Computed values

Pd5Au2Zn2 (C2/m), (001) surface, 11.3 Å film | r2SCAN+SOC | vacuum work function 5.02 eV
trigonal Sn2GeSi9 (P3m1, trigonal), neutral missing tin atom (v_Sn) (next to 3 Ge and 1 Si), 48-atom supercell, elemental reference states | hybrid DFT (HSE06) (remark: doubtful: it includes the strain energy of another functional's geometry) | E_form 2.05 eV
tetragonal AuAg2In (I4/mmm, tetragonal), lead incorporated on the silver sublattice (Pb_Ag), 1 out of 18 | hybrid DFT (HSE06) | DOS within ~0.4 eV of EF 0.241 states/eV per atom
trigonal MgCuAs (P3m1, trigonal) | DFT (PBEsol) | K0 69 GPa
Pt2PdB (Cmcm), (100) surface, 6.7 Å film | hybrid DFT (HSE06) (remark: doubtful) | DOS within ~0.2 eV of EF 0.287 states/eV per atom
rhombohedral MgScPd4Ga2 (R-3m, rhombohedral), (10-10) surface, thickness t = 6.4 Å | optPBE-vdW (remark: doubtful: it includes the strain energy of another functional's geometry) | surface energy σ 1.33 J m-2
PtNi6Sn (P-6m2), neutral Ni vacancy (site 2 of 2), 24-atom cell | hybrid DFT (HSE06) (remark: doubtful: the cells may be in different spin or electronic states, so their differences needn't come from the stated change) | DOS within ~0.4 eV of EF 0.307 states/eV per atom | spin polarisation in the vicinity of the Fermi level -15.38 % | total magnetization of the cell 13.79 μB | maximum spin magnetic moment on a single atom 0.899 μB
tetragonal Mn2Hg5 (P4/mbm, tetragonal), (100) surface, thickness t = 9.7 Å | PBEsol+DMFT | largest long-lived d-shell local moment in the paramagnetic state 3.787 μB | instantaneous d-shell moment (maximum over sites) 3.845 μB
monoclinic ordered Ge0.75Si0.25 (Pm, monoclinic), neutral missing silicon atom (v_Si) (site 4 of 4), 64-atom host supercell, Si-rich regime | DFT (r2SCAN) (remark: doubtful) | E_form 3.05 eV
orthorhombic MnFe4B2P (Fmmm, orthorhombic), chlorine incorporated on the phosphorus sublattice (Cl_P), 1 out of 4 | DFT (PBEsol) | unit cell dimension a 7.663 Å | b lattice parameter 7.654 Å | c-axis lattice parameter 10.19 Å | mean distance between the dopant and its 10 nearest neighbours 2.392 Å | relative change in volume per atom 1.048 %
wolframite-type MgMoO4 (P2/c), Ag substituting for Mg, 1 in 4 | DFT (r2SCAN) | calculated largest energy gap near the Fermi level 1.419 eV | calculated highest occupied to lowest unoccupied eigenvalue gap 0.000 eV; vs measured: MgMoO4 (C2/m): optical gap = 4.97 eV (the energy at which the edge's Urbach tails converge, from 100 to 500 K, by optical absorption, on a single crystal)
V2MoCr (Fm-3m), Nb substituting for Mo, 1 in 8 | DFT (r2SCAN) | substitution energy E_sub 0.62 eV
Ca2Mg3Ga (R-3m), neutral Mg vacancy, 24-atom cell | DFT (LDA) | DOS within ~0.4 eV of EF 0.631 states/eV per atom
monoclinic ScSeS (C2/m, monoclinic), (001) surface, thickness t = 15.1 Å | HSEsol (remark: doubtful: it includes the strain energy of another functional's geometry) | surface energy σ 0.40 J m-2
ZrMoO4 (Cmmm), (100) surface, 10.0 Å film | hybrid DFT (HSE06) | vacuum work function 5.06 eV
orthorhombic ZrGeSSe3 (Cmc21, orthorhombic), atomically thin sheet, 2 ML | SG4 | VBM depth below vacuum 4.89 eV
SrPtAs (I41md), K substituting for Sr, 1 in 10 | DFT (r2SCAN) | unit cell dimension a 4.332 Å | c-axis lattice parameter 14.86 Å | mean distance between the dopant and its 12 nearest neighbours 3.332 Å | relative change in volume per atom 0.239 %
Sc4AgAl3 (Pmmm), neutral Sc vacancy (next to 2 Ag and 6 Al), 32-atom cell, from the pure elements | MACE-MPA-0 (machine-learned potential) | E_form 1.63 eV
MnTeMoO6, atomically thin sheet | DFT (PBEsol) | unit cell dimension a 5.037 Å | b lattice parameter 5.303 Å | distance between the outermost atomic planes 7.616 Å
alpha-V2O5 (Pmmn), (100) surface, 8.8 Å film | vdW-DF3-opt2 | electron affinity 5.90 eV; vs measured: V2O5 (Pmmn): electron affinity = 6.46 eV
orthorhombic TaIrSi (Pnma, orthorhombic), (110) surface, thickness t = 9.7 Å | DFT (r2SCAN) | vacuum work function 4.51 eV
monoclinic CoPt4Ni3Si8 (Pm, monoclinic), neutral cobalt-on-platinum antisite defect (Co_Pt) (site 4 of 4), 32-atom supercell, elemental reference states | r2SCAN+rVV10 (remark: doubtful: it includes the strain energy of another functional's geometry) | E_form 0.53 eV
hexagonal LaC8 (P6/mmm, hexagonal), (10-11) surface, thickness t = 6.3 Å | hybrid DFT (HSE06) | DOS within ~0.2 eV of EF 0.133 states/eV per atom
trigonal HfTiNbN3 (P3m1, trigonal) | r2SCAN+SOC | DOS within ~0.2 eV of EF 0.374 states/eV per atom